Computed values

HSE06 predicts that a Cd-site vacancy in HgCd2S3 [Cmc21] has a (2+/4+) CTL above the VBM of 0.24 eV, a (2+/4+) CTL below the CBM of 1.37 eV, a (0/2+) CTL above the VBM of 0.76 eV, a (0/2+) CTL below the CBM of 0.86 eV, a (2−/0) CTL above the VBM of 0.94 eV and a (2−/0) CTL below the CBM of 0.67 eV.
When GeS (Pnma) is measured, the electron affinity is 4.11 eV (photoemission ionisation energy minus band gap). HSE06 gives GeS(103) [P4/nmm] (terminated by S over Ge and S, from the bulk band edges) an electron affinity χ of 3.54 eV.
r²SCAN with HSE06 band edges gives an O-for-As substitution in BeZnGe2As4 [I-42m] (growth conditions most conducive to defect formation) (remark: further charges may be stable) a defect formation energy at mid-gap of 3.99 eV.
r²SCAN gives a neutral O-site vacancy in scheelite-type RbReO4 (at the O-rich extreme) a defect formation energy (no ionic relaxation) of 4.68 eV and a change in net magnetisation of 0.0 Bohr magnetons.
r²SCAN gives RbEr2Cu3S5(001) [Cmcm] (terminated by S over Er and, on the other side, terminated by RbCuS over S) an average surface energy of 0.46 J/m2 and a mean tensile surface stress averaged over in-plane directions of 0.3 N/m.
HSE06 gives the (310) surface of ZnBe3Se4 [P-43m] (ending in Zn (out of ZnBeSe2) over Se (out of Be2Se2), ZnBeSe (out of ZnBeSe2), BeSe2 (out of Be2Se2) and ZnBeSe2, from the bulk band edges) a VBM depth below vacuum of 5.52 eV.
r²SCAN predicts that Sr2V2O7(100) [P-1] (terminated by O over O and O, from the bulk band edges) has an electron affinity χ of 3.55 eV.
r²SCAN with HSE06 band edges gives a P-site vacancy in Li4P2S6 [P-3m1] (Wyckoff position 2d (1/3, 2/3, 0.82), most favorable growth conditions for the defect) (remark: further charges may be stable) a defect formation energy at mid-gap of 1.65 eV.